α-Ta / vdW-DF-cx / N(E) within ~0.2 eV of EF 1.310 states/eV per atom / Fermi-surface average of vF 6.136 10⁵ m/s / Hill-averaged shear modulus GH 70.98 GPa / E_Hill 191.4 GPa / C11 293.0 GPa / C12 169.4 GPa; vs experimental value: shear modulus = 68.34 GPa (298 K, average of experimental values), Young's modulus = 190 GPa (bcc, 293 K), C11 = 267 GPa (single crystal, 300 K), C12 = 154.46 GPa (cubic, single crystal, 298 K)
YAlO3 (R32) / GGA-PBE / calculated Eg^dir 4.388 eV
theta-Al2O3 / GGA-PBEsol / reciprocal of the direction-averaged inverse hole effective mass 4.205 m0 / highest zone-center phonon frequency of the computed cell 815.9 cm⁻¹
Ca4ScFe (Pnma, orthorhombic) / GGA-PBE / maximum local spin moment 1.110 μ_B
LaSO (Cmce, orthorhombic), uniaxial strain ∥ [100]: +1.5%, transverse dimensions constant / MACE-MPA-0 (machine-learned potential) (remark: without LO-TO splitting) / maximum zone-center phonon frequency (no LO-TO splitting) 463 cm⁻¹; vs experimental value: unstrained LaSO (Cmce): highest zone-centre phonon = 498 cm⁻¹ (powder, Raman)
Cs2Pb2Br3I3 (Pmmm), at 1 GPa / r²SCAN / calculated Eg 1.5 eV; vs experimental value: Cs2Pb2Br3I3 (alloy, Pnma): band gap = 2.17 eV (film, 295 K, optical absorption)
CsCl-type LuAu / GGA-PBEsol / E_form -0.9 eV/atom
Hf2SnO6 (P-3m1, trigonal), pressure: 7.5 GPa / GGA-PBEsol / relative change in volume ΔV/V0 -2.823 %